HSE06 gives Rb4Sr4AsPBi2 (space group I4mm, tetragonal) (remark: without LO-TO splitting) a highest Γ-point phonon frequency of 187 cm⁻¹.
PET-OMat-S (machine-learned potential) predicts that Ga2AlBAs4 (space group P3m1, trigonal) has a lowest q = 0 optical phonon frequency ν_opt (minus sign if imaginary) of 50.02 cm⁻¹.
HSE06 predicts that silver copper aluminum telluride (AgCuAl2Te4) (space group I-42m, tetragonal) has a calculated bandgap of 1.49 eV.
PET-OMAD-S (machine-learned potential) predicts that titanium selenide (TiSe2) (space group Pbcn, orthorhombic) (-2.4% biaxial strain in the (001) plane, other dimensions held) has a lowest q = 0 optical phonon frequency ν_opt (minus sign if imaginary) of 68.30 cm⁻¹.
HSE06 predicts that stishovite (SiO2) (space group P42/mnm) (-3% uniaxial strain along [100], other dimensions held) has a calculated smallest valence-to-conduction band gap at the same k-point of 8.143 eV. In the lab, unstrained SiO2 (P42/mnm) shows an optical gap of 8.75 eV (single crystal, 290 K, optical absorption threshold).
PET-OMAD-S (machine-learned potential) gives InGeTe2 (space group R-3m, rhombohedral) (+3% biaxial strain in the (0001) plane) (remark: without LO-TO splitting) a highest Γ-point phonon frequency of 139 cm⁻¹.
PET-MAD-S 1.6 (machine-learned potential) predicts that rubidium yttrium chloride (Rb3YCl6) (space group R-3, rhombohedral) (on the lattice of Rb3YBr6) (remark: without LO-TO splitting) has a highest Γ-point phonon frequency of 244 cm⁻¹.
PBEsol+DMFT predicts that calcium rhodium gallium silicide (CaRh2GaSi) (space group I4mm, tetragonal) (at 5 GPa) has a maximum dynamically screened moment of a d shell in the paramagnetic state of 0.000 μ_B, a largest unscreened (instantaneous) d-shell local moment of 1.130 μ_B and a mass enhancement m*/m of 1.039.
r2SCAN predicts that AlB2-type CrB2 (+2.25% biaxial strain in the (11-20) plane, other dimensions held) has a lowest q = 0 optical phonon frequency ν_opt (minus sign if imaginary) of 381.1 cm⁻¹.
SevenNet-0 (machine-learned potential) gives MgCu2SiTe3Se (space group Cm, monoclinic) a formation enthalpy of -0.35 eV/atom.
PET-MAD-S 1.6+D3(BJ) (machine-learned potential) predicts that FrAlS2 (space group C2/c) has a bulk modulus B0 of 19 GPa.
revTPSS gives HfGeP (space group P4/nmm, tetragonal) a DOS near EF (about ±0.2 eV) of 0.317 states/eV per atom.
r2SCAN gives lithium scandium tantalum oxide (LiSc2TaO6) (space group R3, rhombohedral) (+0.75% biaxial strain in the (0001) plane) a lowest q = 0 optical phonon frequency ν_opt (minus sign if imaginary) of 159.9 cm⁻¹.
LDA gives gold vanadium telluride (Au3VTe4) (space group P-43m, cubic) a formation enthalpy of -0.10 eV/atom.
r2SCAN gives KRb2Ag3Sb2 (space group R-3m) a calculated density of 4.833 g/cm³, an average nearest-neighbor distance ⟨dNN⟩ of 3.122 Å, a lattice parameter a of 6.352 Å, a c lattice constant of 22.92 Å, an average distance from K to its 14 nearest neighbors of 4.116 Å and an average distance from Rb to its 14 nearest neighbors of 3.815 Å.
HSE06+D3 predicts that LaHTeSe (space group Pm, monoclinic) has a calculated density of 5.323 g/cm³, an average nearest-neighbor distance ⟨dNN⟩ of 2.294 Å, a lattice parameter a of 6.031 Å, a lattice parameter b of 4.730 Å, a c lattice constant of 7.583 Å and a lattice angle β of the conventional cell of 92.02 deg.